Compound; Space group; System; lab value; Functional; Remark; Result
La3CuSiS7; P63; (10-11) surface; -; DFT (r2SCAN); -; surface formation energy 0.76 J/m^2
CaIn2O4; Pnma; -; -; hybrid DFT (HSE06); -; E_f -2.04 eV/atom
Au2(SeO3)2(SeO4); Cmc21; substitutional Nb on the Se site; -; r2SCAN+rVV10, against HSE06's band edges; -; "position of the defect's donor level below E_CBM 0.67 eV; ionization energy of the deepest defect level, measured from the nearer band edge 0.67 eV"
SrRu2As2; I4/mmm; (001) surface; -; DFT-PBEsol; -; work function 1.64 eV
InSiSe3; P-31m; -; -; DFT (r2SCAN); -; ε_∞ (r2SCAN) 7.69
BeGeN2; C222; (301) surface; -; DFT (r2SCAN); -; surface formation energy 2.54 J/m^2
Cs2SiCl6; Fm-3m; -; -; r2SCAN+rVV10; -; E_f -1.89 eV/atom
defect chalcopyrite HgGa2Te4; -; -; -; r2SCAN+rVV10; -; "rigidity modulus 19 GPa; modulus of elasticity 47 GPa"
CrSi8As7S8; P1; (01-1) surface; -; r2SCAN+rVV10; may be polar; surface formation energy 0.35 J/m^2
LuBiO2; R-3m; (01-12) surface; -; DFT (r2SCAN); -; work function 3.49 eV
Ba4Sr2Gd2Co4O15; Cc; -; -; r2SCAN+U; the magnetic order is undecided; "largest atomic magnetic moment 6.86 μ_B; magnetic polarization J 0.18 T"
CuAu; Imma; -; -; revTPSS; -; total magnetic moment per atom 0.00 μ_B/atom
K2ZnBr3Cl; P21/m; -; -; a hybrid's calculation of manganese's light (HSE06 ΔSCF on r2SCAN+U's structure, scaled to measurement); -; luminescence energy of divalent manganese 2.219 eV
Mo6Fe3NiN2; P21; (100) surface; -; PET-MAD, on structures that it relaxed and DFT didn't; on (100), with the saddle 0.88 eV below the gas; NH3 dissociation barrier starting from the gas-phase molecule, with energies and relaxed structures from a machine-learned interatomic potential 0.00 eV
SrCrTeO6; P312; -; -; DFT (r2SCAN); -; mean atomic volume 13.6 Å^3/atom
Tm2MgSe4; Fd-3m; -; -; hybrid DFT (HSE06); 4f levels left out; "computed smallest direct gap 2.23 eV; computed electronic band gap E_g with SOC included 2.07 eV"
Cr3C2; Cmcm; -; Cr3C2 (orthorhombic, Pnma): formation enthalpy = -87.8 kJ/mol (298 K); DFT-PBEsol; -; E_f -0.17 eV/atom
LiTl3O2; C2/m; -; -; hybrid DFT (HSE06); -; computed smallest direct gap 1.98 eV
ilmenite-type ZnMnO3; -; (0001) surface; -; DFT (r2SCAN); -; ionization potential 6.13 eV
cubic NbC; -; -; mean surface energy = 2.35 J/m²; DFT (r2SCAN); -; "elongation of the equilibrium crystal shape 1; flatness of the Wulff polyhedron 1; Wulff area ratio A_{hkl}/A_total for the dominant form 100 %; mean surface energy of the equilibrium morphology 1.54 J/m^2; E_f of a 5 nm nanoparticle -0.475 eV/atom"
Ca6Pt5; Immm; -; -; DFT (r2SCAN); -; "rigidity modulus 29 GPa; modulus of elasticity 75 GPa"
Ba2GeN; Pnma; -; -; r2SCAN+rVV10; -; B_0 39 GPa
delafossite AgFeO2; R-3m; -; optical gap = 1.82 eV (3-layer polytype, powder, diffuse reflectance); hybrid DFT (HSE06); -; computed E_gap 2.17 eV
FeGa8Si7O28; P1; -; -; hybrid DFT (HSE06); -; computed E_gap 2.47 eV